{"compound": "Pb2ZrTiO6", "space_group": "P4/mmm", "system": "at 3 GPa", "method": "HSE06", "computed smallest direct gap [eV]": 2.835}
{"compound": "Au2In2SnSb", "space_group": "Pmm2", "method": "MACE-MPA-0 (machine-learned potential)", "bulk modulus [GPa]": 60}
{"compound": "vacancy-ordered double perovskite Rb2SnBr6", "space_group": "Fm-3m", "system": "-1.5% biaxial strain in the (001) plane", "method": "GLLB-SC", "remark": "doubtful", "hole mass (harmonic mean over directions) [m_e]": 1.220}
{"compound": "gallium monophosphide (GaP)", "space_group": "Pa-3", "method": "GFN1-xTB (tight binding)", "volume [Å³/atom]": 21, "lab value": "GaP (F-43m): volume 20.24 Å³/atom (diffraction)"}
{"compound": "In4Al2P3N3", "space_group": "Cm", "method": "PET-OMat-S (machine-learned potential)", "remark": "without LO-TO splitting", "highest zone-center phonon [cm-1]": 498}
{"compound": "ordered Ga0.625Al0.375As", "space_group": "P3m1", "system": "P3m1 ordering, 38% unlike pairs", "method": "PBE", "density [g/cm³]": 4.513, "mean distance to the nearest neighbour [Å]": 2.483, "lattice constant a [Å]": 4.050, "lattice constant c [Å]": 26.65}
{"compound": "zinc-blende AlP", "space_group": "F-43m", "system": "-1.2% biaxial strain in the (110) plane", "method": "GW (G₀W₀@PBE)", "computed band gap [eV]": 2.3, "lab value": "unstrained AlP (F-43m): band gap 2.5 eV (4 K, excitonic edge of the indirect gap)"}
{"compound": "molybdenum(IV) telluride (MoTe2)", "system": "2D sheet, uniaxial strain of +4.5% in the sheet plane, transverse to the shortest primitive vector, no Poisson relaxation", "method": "SevenNet-l3i5 (machine-learned potential)", "energy relative to the unstrained cell [meV/atom]": 13.45, "uniaxial stress, positive in tension [N/m]": 2.509}
{"compound": "MoSi", "space_group": "P2_13", "system": "under biaxial strain of -1.2% in the (110) plane", "method": "SevenNet-0 (machine-learned potential)", "volume [Å³/atom]": 15}
{"compound": "LiBSe2", "space_group": "P3m1", "system": "under biaxial strain of -1.5% in the (0001) plane", "method": "revPBE+D3(BJ)", "remark": "without LO-TO splitting", "highest zone-center phonon [cm-1]": 814}
{"compound": "Ga3AlN4", "space_group": "Pm", "system": "-3% biaxial strain in the (001) plane, other dimensions held", "method": "PBE+D3", "electron effective mass [m_e]": 0.23}
{"compound": "HfAuAl", "space_group": "F-43m", "method": "optB88-vdW", "remark": "doubtful", "hole mass (harmonic mean over directions) [m_e]": 0.262}